Formula; Space group; Case; Functional; Remark; Result; measured
Ru7Ir intermetallic; Fmm2; -; r2SCAN; -; "dimensionless electron–phonon coupling λel-ph 0.451; electronic mean free path ℓ at 300 K 7.989 nm"; -
chalcopyrite CdGeAs2; -; +3% uniaxial strain along [110]; r2SCAN; without LO-TO splitting; highest phonon wavenumber at q = 0 (without LO–TO splitting) 261 cm⁻¹; CdGeAs2 (I-42d): highest zone-centre phonon 274 cm⁻¹ (at room temperature, by Raman scattering, on a slice of an ingot)
VCu3; Fm-3m; -; HSEsol; -; "density of states within about 0.2 eV of the Fermi energy 0.341 states/eV per atom; average Fermi velocity 4.084 10⁵ m/s; Voigt–Reuss–Hill shear modulus 62.68 GPa; VRH Young's modulus 168.4 GPa; Poisson's ratio νH in the Hill approximation 0.344"; -
TaNi2Ga intermetallic; Fm-3m; -; TPSS; -; "density of states within about 0.2 eV of the Fermi energy 0.536 states/eV per atom; average Fermi velocity 3.684 10⁵ m/s"; -